[GGA-PBE] Ta2WCN2 (Amm2, No. 38): N(E) within ~0.2 eV of EF = 0.141 states/eV per atom
[GGA-PBEsol] YLuAl2O6 (I-42m, No. 121): formation energy per atom = -3.4 eV per atom
[HSE06@PBE] HInO2 (Pnnm), on the lattice of HGaO2: computed E_gap = 5.2 eV; vs experiment: HInO2 (Pmn21): optical gap 3.7 eV (at an unstated temperature, by diffuse reflectance, on a powder)
[GGA-PBEsol] β-silicon nitride (P6_3/m, No. 176), relaxed from P63: relative energy vs. the P63/m polymorph = 0.00 meV atom⁻¹
[HSE] thallium lead iodide (Pm-3m, No. 221), under 6 GPa: computed E_gap = 1.0 eV; vs experiment: TlPbI3 (Cmcm): optical gap 2.17 eV (at an unstated temperature, by optical absorption, on a single crystal)
[HSE06+D3(BJ)-ATM] HgZn3S3Te (Cm), -1.5% uniaxial strain along [001]: computed lowest direct bandgap = 1.030 eV
[GGA-PBEsol] Ag2PdAl (P3m1), at 2.5 GPa (remark: doubtful): average band velocity magnitude at EF = 8.625 10⁵ m/s
[LDA] Ta3VC4 (Pmmm, No. 47), in the Ta3NbC4 lattice: N(E) within ~0.2 eV of EF = 0.405 states/eV per atom
[GGA-PBEsol] TiSiN2O (Cm, No. 8): density = 3.046 g/cm³, mean NN distance = 1.727 angstrom, a = 5.321 angstrom, b-axis length = 9.594 angstrom, lattice parameter c = 5.200 angstrom, ∠(a, c) of the conventional cell = 99.81 deg
[GGA-PBE] Ir2PtNiAl4 (Pm): N(E) within ~0.2 eV of EF = 0.394 states/eV per atom
[vdW-DF-cx] cubic spinel zinc indate: mean atomic volume = 13 A^3/atom
[GGA-PBE] PbHfCSn (P3m1, No. 156): N(E) within ~0.4 eV of EF = 0.390 states/eV per atom
[GGA-PBE] AgScPBr (R3m): static εr = 17
[SevenNet-l3i5 (machine-learned potential)] Ba2TiTaO6 (P4/mmm): min. optical phonon freq. at Γ (imag. as negative) = 89.27 cm-1
[vdW-DF-cx] ordered W0.5Mo0.5O3 (P4/n, No. 85): min. optical phonon freq. at Γ (imag. as negative) = -144.4 cm-1
[revTPSS] ordered W0.5Mo0.5 (Cmmm, No. 65), (001)-plane biaxial strain: -1.5%: mean atomic volume = 15 A^3/atom
[PBE+D3(BJ)] NbW2MoS8 (P3m1, No. 156), (0001)-plane biaxial strain: -3%: N(E) within ~0.4 eV of EF = 0.197 states/eV per atom, energy difference ΔE with respect to the unstrained lattice = 30.35 meV atom⁻¹, mean in-plane stress (negative in compression) = -9.453 GPa
[GGA-PBE] BiSb3Se2Te4, two-dimensional (2D) nanosheet: a = 4.255 angstrom, b-axis length = 7.384 angstrom, mean NN distance = 3.003 angstrom, thickness d from the bottommost to the topmost atom = 7.169 angstrom
[r²SCAN] wurtzite indium antimonide: bulk modulus B0 = 43 GPa; vs experiment: InSb (zincblende, F-43m): bulk modulus 47 GPa
[GGA-PBE] Tb2FeHg8 (P4/mmm, No. 123) (remark: 4f levels left out): computed lowest unoccupied minus highest occupied band energy on the Brillouin-zone sampling grid (can exceed the band gap, 0 if smaller than 0.1 eV) = 0.00 eV
[GGA-PBE] Si4GeC3 (Cm, No. 8): a = 12.39 angstrom, b-axis length = 3.218 angstrom, lattice parameter c = 5.806 angstrom, density = 3.574 g/cm³, mean NN distance = 1.968 angstrom, ∠(a, c) of the conventional cell = 117.5 deg
[GGA-PBE] Ti3Ru2Al3 (Pmm2, No. 25), +1.6% strain along the [100] axis, no transverse cell relaxation: N(E) within ~0.2 eV of EF = 0.830 states/eV per atom, spin polarisation of the electronic states near the Fermi level = -4.39 %, highest spin moment of any atom = 0.308 μB, energy difference ΔE with respect to the unstrained lattice = 2.104 meV atom⁻¹, σ (uniaxial, tension positive) = 3.023 GPa
[GGA-PBEsol] ilmenite-type LiNbO3 (R-3): computed E_gap = 4.0 eV; vs experiment: LiNbO3 (R3c): optical gap 3.72 eV (single crystal, undoped)
[HSE06@PBE] PbZnSeTe (R3m, No. 160): computed lowest direct bandgap = 1.276 eV
[PBE+D3(BJ)] ordered VS0.5Se1.5 (P3m1, No. 156), (0001)-plane biaxial strain: -1%: (0001) out-of-plane strain = 0.673 %
[MACE-MPA-0 (machine-learned potential)] ReFePdNi5 (P4/mmm, No. 123): bulk modulus B0 = 204 GPa
[r²SCAN] Pb2ZnTe3 (I4/mmm, No. 139), under 0.5 GPa: mean atomic volume = 31 A^3/atom
[GGA-PBEsol] ordered CoGe0.4Si0.6 (P4/mmm, No. 123), ε_biax = +2.25% in the (001) plane, all other strains zero: net magnetic moment μ = 0.3 Bohr magnetons per atom
[LDA] tantalum (I4/mmm, No. 139): mean atomic volume = 18 A^3/atom; vs experiment: Ta (P-421m): volume 18.41 Å³/atom (diffraction)
[rev-vdW-DF2] CoSBr, two-dimensional (2D) nanosheet: VBM depth below vacuum = 5.9 eV
[RPBE] ordered ZnSe0.5Te0.5 (R3m, No. 160), +2% strain along the [0001] axis, no transverse cell relaxation: energy difference ΔE with respect to the unstrained lattice = 2.852 meV atom⁻¹, σ (uniaxial, tension positive) = 1.492 GPa
[GGA-PBEsol] HfSiC2 (P3m1, No. 156), [0001] axis strained uniaxially by +1%: electron effective mass = 0.35 mₑ